First-principles data

Task: estimate the DFT-PBEsol result for Pt (platinum) (space group R-3m).
Answer: cell volume per atom 15.1 Å³ per atom
In the lab, Pt (Fm-3m) shows a volume of 15.09 Å³/atom (diffraction).

Task: estimate the DFT-PBEsol result for InFeMn₂ (space group F-43m) (remark: not the ground state).
Answer: elastic stiffness c12 158.9 GPa, elastic stiffness c44 64.44 GPa, largest local magnetic moment (spin contribution) 2.964 μ_B and Hill-averaged Poisson ratio 0.439

Task: estimate the AM05 result for Ga₃BP₄ (space group R3m) (remark: doubtful: it includes the strain energy of another functional's geometry).
Answer: ΔH_f -0.23 eV/atom

Q: What does DFT-HSE06 give for In2GaPAs2 (space group I-4m2)?
A: The theoretical direct band gap is 0.867 eV and the harmonic mean of the directional hole effective masses is 0.126 mₑ.

Q: What does DFT (LDA) give for beta-barium hexafluorozirconate (+3% biaxial strain in the (001) plane) (remark: doubtful: it relaxed to a cell whose proportions differ from the given one's by over 8%; without LO-TO splitting)?
A: The highest phonon wavenumber at q = 0 (without LO–TO splitting) is 557 cm-1.

Task: estimate the PET-OMAD-S (machine-learned potential) result for AlCd₂AgTe₄ (space group I-42m) (+3% biaxial strain in the (001) plane, other dimensions held) (remark: without LO-TO splitting).
Answer: highest phonon wavenumber at q = 0 (without LO–TO splitting) 277 cm-1

Q: What does DFT-HSE06 give for MgHg3S4 (space group C2/m)?
A: The theoretical direct band gap is 1.737 eV.

Q: What does DFT-PBEsol give for ordered FrAu₃Se₀.₅S₁.₅ (space group Cm) (remark: doubtful)?
A: The electron effective mass is 0.32 mₑ.

Task: estimate the DFT-r2SCAN result for RhFeBaP₂ (space group I-4m2) (+1% uniaxial strain along [001], other dimensions held).
Answer: theoretical band gap 0.00 eV

Q: What does optB88-vdW give for ordered In₀.₂₅Ga₀.₂₅Al₀.₅Sb₀.₅As₀.₅ (space group Cm) (remark: doubtful: it includes the strain energy of another functional's geometry)?
A: The ΔH_f is -0.04 eV/atom.

Q: What does MACE-MPA-0 (machine-learned potential) give for Ni₂Co₂Ru (space group R-3m)?
A: The elastic stiffness c44 is 101.4 GPa, the Hill-averaged Poisson ratio is 0.283, the polycrystalline longitudinal elastic wave velocity v_l is 6.233 km s⁻¹, the polycrystalline shear wave velocity is 3.429 km s⁻¹ and the θ_D^el is 500.0 K.

Task: estimate the DFT-PBEsol result for Al₆Ni₃CoTi₂ (space group I4mm).
Answer: electronic density of states near the Fermi level (within about 0.4 eV) 0.637 states/eV per atom, Hill shear modulus 79.29 GPa, Hill-averaged Young's modulus 202.5 GPa, highest phonon frequency at q = 0 for the cell used in the calculation 368.2 cm-1, enthalpy of mixing ΔH_mix from the P4/mmm end members TiNi₂Al₃ and TiCo₂Al₃ 8.737 meV/atom and Hill-averaged Poisson ratio 0.277

Task: estimate the DFT-PBEsol result for CdNa₂SiSeTe₃ (space group Cm) (remark: doubtful).
Answer: mean high-frequency relative permittivity 7.086 and directionally averaged long-wavelength refractive index 2.662

Q: What does DFT-r2SCAN give for Sc₃InO₆ (space group R-3)?
A: The lowest zone-center optical phonon frequency (negative if imaginary) is 138.7 cm-1, the κ_l,avg (300 K) is 10.04 W/m·K, the κ_lat ⊥ c at 300 K is 11.26 W/m·K and the κ_l,avg (300 K, no isotope scattering) is 10.05 W/m·K.

Task: estimate the DFT (LDA) result for C₇Ge₄Si (space group P3m1).
Answer: ΔH_f 0.85 eV/atom

Q: What does MACE-MPA-0 (machine-learned potential) give for ZnV₂O₆ (zinc metavanadate) (space group Amm2) (+2% biaxial strain in the (001) plane)?
A: The cell volume per atom is 16.3 Å³ per atom.
As measured, unstrained ZnV2O6 (C2) has a volume of 11.07 Å³/atom (diffraction).

Task: estimate the WC result for ordered Zn₀.₇₅Cd₀.₂₅Te (space group Amm2).
Answer: cell volume per atom 30.9 Å³ per atom

Q: What does r2SCAN+SOC give for AuAg₂Y₂Sr (space group I4mm)?
A: The cell volume per atom is 25.0 Å³ per atom.

Q: What does rVV10 give for Cd₄SbAs₃Br₄ (space group Cm)?
A: The Hill shear modulus is 11.65 GPa, the Hill-averaged Young's modulus is 28.61 GPa, the highest phonon frequency at q = 0 for the cell used in the calculation is 234.6 cm-1, the Hill-averaged Poisson ratio is 0.228, the polycrystalline longitudinal elastic wave velocity v_l is 2.515 km s⁻¹ and the polycrystalline shear wave velocity is 1.493 km s⁻¹.

Q: What does DFT-r2SCAN give for ordered In₀.₆₂₅Al₀.₃₇₅As (space group R3m) (on the lattice of In5Al3P8)?
A: The theoretical band gap is 1.13 eV.

Q: What does r2SCAN+SOC give for MgBaAsF (space group P4/nmm)?
A: The ΔH_f is -2.33 eV/atom.

Task: estimate the DFT-r2SCAN result for IrCoLuGe₂ (space group I-4m2).
Answer: elastic stiffness c33 271.4 GPa, elastic stiffness c44 77.05 GPa, Hill-averaged Poisson ratio 0.291, polycrystalline longitudinal elastic wave velocity v_l 4.726 km s⁻¹, polycrystalline shear wave velocity 2.564 km s⁻¹ and θ_D^el 336.6 K

Task: estimate the DFT-PBEsol result for RuZrLiP (space group F-43m).
Answer: ΔH_f -0.68 eV/atom

Q: What does DFT-r2SCAN give for Ca5As5P3 (space group Cm)?
A: The cell volume per atom is 24.2 Å³ per atom.

Task: estimate the rigid-ion Morse (force field) result for MgZnO2 (space group Cmmm) (+0.5% biaxial strain in the (001) plane).
Answer: total energy per atom referenced to zero strain 0.179 meV/atom and mean biaxial stress (tension positive) 0.483 GPa

Q: What does AM05 give for NbTi₃CN₃ (space group Pmm2) (on the lattice of Ti3VCN3)?
A: The electronic density of states near the Fermi level (within about 0.2 eV) is 0.361 states/eV per atom.

Q: What does DFT-PBEsol give for SnSr₂ (space group Fm-3m) (on the lattice of Sr2Ge)?
A: The theoretical direct band gap is 0.205 eV.

Task: estimate the SevenNet-l3i5 (machine-learned potential) result for InN (indium nitride) (space group F-43m) (-4.5% biaxial strain in the (110) plane, other dimensions held).
Answer: total energy per atom referenced to zero strain 63.17 meV/atom and mean biaxial stress (tension positive) -15.05 GPa

Task: estimate the MACE-MPA-0 (machine-learned potential) result for Li2HgSiS3Se (space group Cm).
Answer: cell volume per atom 22.0 Å³ per atom

Q: What does DFT-PBEsol give for ordered Sn₀.₂₅Ge₀.₂₅Si₀.₅O₂ (space group C2/m)?
A: The ΔH_f is -2.18 eV/atom.

Task: estimate the DFT (LDA) result for HgZnCuBS₄ (space group I-4).
Answer: theoretical band gap 0.85 eV

Q: What does optB88-vdW give for Li2Ga2S3Se (space group C2) (+4.5% shear strain between [001] and [010])?
A: The total energy per atom referenced to zero strain is 3.201 meV/atom and the shear stress σ_s is 1.079 GPa.